CoNiSe2 in P-4m2 / r²SCAN / average volume per atom 20.2 Å³/atom
Be2Ni in I4/mmm / r²SCAN / maximum local magnetic moment 0.36 μB / magnetic polarization J 0.16 T / absolute spin polarisation at the Fermi level 14 % / energetic preference for ferromagnetism over the lowest-lying alternative ordering 5 meV per magnetic atom
MnNiYO4 in P2_1 / r²SCAN+U+rVV10 / maximum local magnetic moment 3.28 μB / magnetic polarization J 0.31 T / energetic preference for ferromagnetism over the lowest-lying alternative ordering -12 meV per magnetic atom
ThSrBaO4 in Cmc2_1 / HSE / theoretical minimum vertical gap between the valence and conduction bands 4.58 eV
InMgKAs2 in I-4m2 / HSEsol / average volume per atom 26.9 Å³/atom
CaSiO2(OH)2 in Cc / r²SCAN+rVV10, with faces that PET-OMat relaxed and DFT didn't / formation energy of a 5 nm nanoparticle (slabs relaxed with an MLIP only) -2.436 eV per atom
HgI2 in I-43m / r²SCAN / theoretical density 4.45 g cm⁻³ / cohesive energy 1.34 eV per atom [measured: HgI2 (P42/nmc): cohesive energy 91.1 kcal/mol (298 K); HgI2 (α, tetragonal, red, P42/nmc): density 6.36 g/cm³ (293 K)]
Al2Si4O11 in C2/m / GGA-PBE / theoretical density 2.25 g cm⁻³ / E_hull (compound itself excluded from the hull) 28 meV/atom / cohesive energy 6.32 eV per atom
MoO2F2 in Fmm2 / r²SCAN / magnetization M 0.00 μB/atom
AgTe3I in Pmna / r²SCAN+D3 / theoretical density 5.98 g cm⁻³ / E_hull (compound itself excluded from the hull) 2 meV/atom
Tl2Hg5Te6 in C2/c / r²SCAN / average volume per atom 39.0 Å³/atom
Zr2Si in I4/mcm / GGA-PBE / magnetization M 0.00 μB/atom
ThNiSe in P6_3/mmc / r²SCAN / theoretical density 10.52 g cm⁻³ / E_hull (compound itself excluded from the hull) 186 meV/atom / cohesive energy 5.45 eV per atom / Fermi-level density of states 0.17 per eV per atom
YbSbO4 in P2/c / the free ion's multiplets / effective magnetic moment of the free f ion at 300 K 4.5 μB
AlErO3 in Cmcm / r²SCAN / E_f -3.57 eV per atom
ThIr4B4 in P42/n / r²SCAN / theoretical density 14.71 g cm⁻³ / cohesive energy 7.21 eV per atom / Fermi-level density of states 0.30 per eV per atom
WTi4HgF4 in Cm / r²SCAN+rVV10 / magnetization M 0.11 μB/atom
Cs2MgVCl6 in P-3m1 / r²SCAN+U / transport spin polarization for the optimal current direction 0.0 % / max. AM spin splitting 0.00 eV / mean altermagnetic spin-splitting energy ⟨ΔE⟩ 0.000 eV
ZnGd2S4 in Fd-3m / GGA-PBE / E_f -1.66 eV per atom
hieratite (K2SiF6) / r²SCAN / average volume per atom 14.4 Å³/atom [measured: volume 14.99 Å³/atom (diffraction)]
ZrCl2 in P2/m / a learned potential, which relaxed it where DFT didn't / equilibrium volume predicted by a machine-learned interatomic potential 24.18 Å³/atom / MLIP formation energy of the MLIP-relaxed structure -1.814 eV per atom / MLIP E_hull (MLIP-relaxed structure) 114 meV/atom
HBr3 in P-1 / HSE / theoretical Eg 2.79 eV
LiOH in P4/nmm, compare: structure / LDA against the same structure / relative energy ΔE_LDA with respect to the trial's reported lower-energy structure 20 meV/atom
InNaS2 in R-3m / r²SCANh / theoretical minimum vertical gap between the valence and conduction bands 3.13 eV / theoretical density 4.02 g cm⁻³ / E_hull (compound itself excluded from the hull) -71 meV/atom
PbV3O6(PO4) in Pna21 / HSE / magnetization M 0.13 μB/atom
MgCr3VS8 in R3m / r²SCAN / average volume per atom 18.8 Å³/atom
TaVC2 in I41/amd / r²SCAN / E_f -0.58 eV per atom
BeB5P3 in R3m / GGA-PBE / E_f -0.05 eV per atom
Np2Rb2Cs4O9 in R-3m / r²SCAN / theoretical density 6.00 g cm⁻³ / cohesive energy 4.61 eV per atom
Mn6Ni5K6O23 in P1 / r²SCAN+U / average volume per atom 12.8 Å³/atom
Sr4Cs2I9 in P-1 / r²SCAN+rVV10 / average volume per atom 43.6 Å³/atom
Na2Sn2O3 in I213 / r²SCAN+rVV10 (remark: the crystal is unstable) / oxidative stability limit versus sodium 1.06 V / cathodic limit vs. Na 2.53 V / width of the stable potential window against sodium -1.47 V